When monoclinic sodium lanthanum iodide (Na3LaI6) (C2) is calculated with r2SCAN+rVV10, the V/N is 38.9 Å³ per atom.
We ran r2SCAN+rVV10 on orthorhombic potassium telluride (K2Te5) (Cmcm) and found that its V/N is 36.7 Å³ per atom.
When hexagonal tungsten beryllium boride (WBeB) (P6_3/mmc) is calculated with DFT-PBE, the V/N is 9.3 Å³ per atom.
When tetragonal thallium manganese fluoride (Tl2MnF6) (P4_2/mmc) is calculated with r2SCAN+U, the V/N is 17.4 Å³ per atom.
We ran r2SCAN+rVV10 on SrHgCdF6 (Imm2) and found that its V/N is 14.2 Å³ per atom.
We ran r2SCAN+rVV10 on trigonal iron niobium telluride (FeNbTe2) (P3m1) and found that its V/N is 24.5 Å³ per atom. In the lab, FeNbTe2 (Pmna) shows a volume of 22.38 Å³/atom (diffraction).
When orthorhombic TiBe intermetallic (Cmcm) is calculated with DFT-r2SCAN, the V/N is 13.0 Å³ per atom.
When cubic Ca4Mg3In intermetallic (Im-3m) is calculated with DFT-r2SCAN, the V/N is 30.1 Å³ per atom.
When orthorhombic MnLi3O2F2 (Cmmm) is calculated with r2SCAN+U, the V/N is 8.7 Å³ per atom.
We ran DFT-r2SCAN on orthorhombic manganese aluminum germanide (Mn5AlGe2) (Cmcm) and found that its V/N is 14.2 Å³ per atom.
When orthorhombic Hf3Ta2Ir3 intermetallic (Cmcm) is calculated with DFT-r2SCAN, the V/N is 19.0 Å³ per atom.
We ran DFT-r2SCAN on GdUPt2 (Amm2) and found that its V/N is 22.7 Å³ per atom.
We ran DFT-PBE on triclinic FeNa2TeO6 (P-1) and found that its V/N is 11.3 Å³ per atom.
When monoclinic Cs2CN2 (C2/m) is calculated with DFT-PBE, the V/N is 25.2 Å³ per atom.
When tetragonal magnesium beryllium silicide (MgBeSi) (P4/nmm) is calculated with DFT-r2SCAN, the V/N is 14.9 Å³ per atom.
When tetragonal radium neodymium bismuth oxide (Ra2NdBiO6) (I4/m) is calculated with DFT-r2SCAN, the V/N is 17.3 Å³ per atom.
When tetragonal ordered Mg0.5Cd0.5Te (I-42d) is calculated with r2SCAN+rVV10, the V/N is 34.0 Å³ per atom.
When monoclinic Ni2O4H3 (C2/m) is calculated with DFT-r2SCAN, the V/N is 7.9 Å³ per atom.
We ran DFT-r2SCAN on cubic GdAu2Zn intermetallic (Fm-3m) and found that its V/N is 19.9 Å³ per atom.
We ran DFT-r2SCAN on orthorhombic europium(II) metasilicate (Cmc2_1) and found that its V/N is 14.5 Å³ per atom.
We ran DFT-r2SCAN on monoclinic actinium protactinium oxide (AcPaO4) (C2/c) and found that its V/N is 15.3 Å³ per atom.
When tetragonal SrAu4Cd2 intermetallic (I4/mmm) is calculated with DFT-r2SCAN, the V/N is 21.0 Å³ per atom.
When orthorhombic lanthanum yttrium tungsten nitride (La2YWN5) (Fmmm) is calculated with r2SCAN+rVV10, the V/N is 14.9 Å³ per atom.
We ran r2SCAN+U+rVV10 on orthorhombic manganese(II) bromide (Pna2_1) and found that its V/N is 30.9 Å³ per atom.